At the PBE level, Ta10NbV (C2/m, No. 12) (remark: doubtful: it includes the strain energy of another functional's geometry) shows an energy of mixing from Ta5Nb and Ta5V in the P2/m structure of 1.837 meV/atom.

According to PET-OMAD-S (machine-learned potential), the (11-20) surface of HfZrN2 (P-6m2) (9.4 Å film) has a surface energy of 2.52 J/m².

At the B3LYP level, a neutral missing Te atom (VTe) in paratellurite (TeO2) (calculated in a cell of 24 atoms) shows a calculated widest gap near the Fermi level of 2.637 eV and a calculated gap between filled and empty levels of 2.637 eV. In experiments on undoped TeO2 (P41212), the band gap is 3.58 eV (powder, 295 K, diffuse reflectance).

At the WC level, a (110)-oriented film of BaCl2 (~10 Å thick) shows a calculated smallest direct gap of 4.920 eV.

According to LDA, the (110) surface of Pb2TeSe (Pmc21) (6.4 Å film) has an ionization potential of 4.80 eV.

According to PET-OMat-S+D3(BJ) (machine-learned potential), AuCuI2 (P3m1, No. 156) has an energy of formation of -0.16 eV per atom.

At the r2SCAN+D4 level, tetradymite-type Sb2SeTe2 (R-3m) (remark: doubtful: it includes the strain energy of another functional's geometry) shows an energy of formation of -0.19 eV per atom.

At the PBEsol level, In2GaSb3(100) (Imm2, No. 44) (6.8 Å thick film) shows an ionization potential of 4.61 eV.

According to r2SCAN, TaW3Ag(010) (Cm, No. 8) (6.8 Å thick film) (remark: doubtful: it includes the strain energy of another functional's geometry) has a surface energy of 2.69 J/m².

At the HSE06 level, the (11-20) surface of Sr2CaF6 (P-3m1) (7.9 Å film) shows a calculated band gap of 7.21 eV.

According to PBE, Se replacing P (SeP) (4-fold site) in MoP2 (Cmc21, No. 36) (substitution level 1/24) has a density of states within about 0.4 eV of the Fermi level of 0.185 states/eV per atom.

At the vdW-DF2 level, CoPdNi(11-20) (P3m1, No. 156) (7.8 Å thick film) shows a density of states within about 0.2 eV of the Fermi level of 1.146 states/eV per atom, a spin polarisation near the Fermi level of -75.10 % and a largest spin moment on one atom of 2.006 μB.